DFT results

- VReS2Te2 (P-6m2, #187): DFT (LDA) formation energy -0.46 eV/atom
- MoSe2, sheet: DFT-PBE electron affinity 3.87 eV
- SnPtS4 (P3m1, #156), (0001) in-plane biaxial strain of -0.8%: GW (G₀W₀@LDA) theoretical smallest direct gap 2.134 eV
- Cs2PbZnBr6 (Pmm2, #25), at p = 2 GPa: PET-OMat-S (machine-learned potential) volume 35.2 Å³/atom
- Nb3Mo3RhAl (Pmm2, #25): PET-OMat-S (machine-learned potential) bulk modulus 200 GPa
- InBNP (P-6m2, #187): DFT (LDA) formation energy 0.29 eV/atom
- NaMgAs (P4/nmm, #129), -1.5% strain applied along the [001] axis: DFT-PBE energy relative to the unstrained cell 1.004 meV/atom, uniaxial stress, positive in tension -0.827 GPa
- Hf3Ru3BiAsP (P-6, #174): DFT-PBE density of states within about 0.2 eV of the Fermi level 0.454 states/eV per atom
- anatase TiO2, +2.4% strain applied along the [001] axis: GFN1-xTB (tight binding) energy relative to the unstrained cell 1.283 meV/atom, uniaxial stress, positive in tension 1.673 GPa
- ordered W0.25Mo0.75N (C2/m, #12): DFT-PBE bulk modulus 356 GPa
- H12CuGeN2O6 (P-1, #2), at the lattice parameters of H12CuSnN2O6: vdW-DF-C09 largest spin moment on one atom 0.557 μB
- RbAlF4 (Pmmn, #59): PET-MAD-S 1.6 (machine-learned potential) energy relative to the P4/mbm structure -1.64 meV/atom
- ordered Si2.5Ge0.5N4 (Pm, #6): DFT-PBEsol mean electron effective mass 0.47 m_e
- InGaS2, sheet: TPSS (remark: doubtful) electron affinity 4.20 eV
- In3GaTe2Se2, sheet, +1% uniaxial strain in its plane, at right angles to a shortest lattice vector: DFT (LDA) (remark: doubtful) electron affinity 4.56 eV
- ScB12 (Fm-3m), -1.5% biaxial strain in the (110) plane: PET-MAD-S 1.6 (machine-learned potential) volume 7.6 Å³/atom; vs experimental value: unstrained ScB12 (Fm-3m): volume = 7.80 Å³/atom (diffraction)
- Li5TiP3 (C2/c): PET-OMat-S (machine-learned potential) formation energy -0.79 eV/atom
- HfS2 (Pa-3): PET-MAD-S 1.6 (machine-learned potential) lowest optical phonon at the zone centre (negative if imaginary) -54.83 cm⁻¹
- high tridymite (SiO2), (10-10) in-plane biaxial strain of -1.6%: BKS (force field) volume 16.7 Å³/atom; vs experimental value: unstrained SiO2 (P63/mmc): volume = 15.23 Å³/atom (diffraction)
- Cd4Zn2SSe5 (P3m1, #156): DFT (LDA) hole mass (harmonic mean over directions) 0.160 m_e
- Sn3S2Se (P-3m1, #164), +0.5% strain applied along the [11-20] axis: DFT-r2SCAN volume 25.3 Å³/atom
- Ga3ScAl2N6 (P31m), -0.5% biaxial strain in the (0001) plane: DFT-PBE hole mass (harmonic mean over directions) 1.917 m_e
- HfZrO4 (Pmmn), +2.4% biaxial strain in the (001) plane, other dimensions held: HSE06@PBE theoretical smallest direct gap 5.968 eV
- Ag2Ni3NbO8 (R-3m, #166): PBE+U lattice constant a 6.259 Å, lattice constant c 15.11 Å
- Ba2SrTi3O9 (P4mm, #99), (001) in-plane biaxial strain of -2.4%: DFT-r2SCAN hole mass (harmonic mean over directions) 1.527 m_e
- CdFeTe2 (P-4m2, #115): DFT-PBE largest spin moment on one atom 3.019 μB
- Pb2ZrHfO6 (P4/mmm): SevenNet-l3i5 (machine-learned potential) lowest optical phonon at the zone centre (negative if imaginary) -153.0 cm⁻¹
- Ru2PtNiSi4 (Pm, #6): MACE-MPA-0 (machine-learned potential) bulk modulus 188 GPa
- ordered Zn2Ge0.5Si0.5O4 (I-4, #82): DFT-PBEsol volume 11.7 Å³/atom
- Ti7C3N4 (I4mm, #107), biaxially strained by +3% in the (001) plane, cell otherwise fixed: PET-OMat-S (machine-learned potential) energy relative to the unstrained cell 31.69 meV/atom, mean in-plane stress, positive in tension 16.03 GPa
- SnGeSi2O8 (Immm), at 9 GPa: DFT-PBEsol longest distance from O to its first shell of neighbours 1.987 Å, change in volume -3.336 %
- Ga3YN4 (P3m1, #156): SevenNet-0+D3(BJ) (machine-learned potential) (remark: without LO-TO splitting) highest zone-center phonon frequency 664 cm-1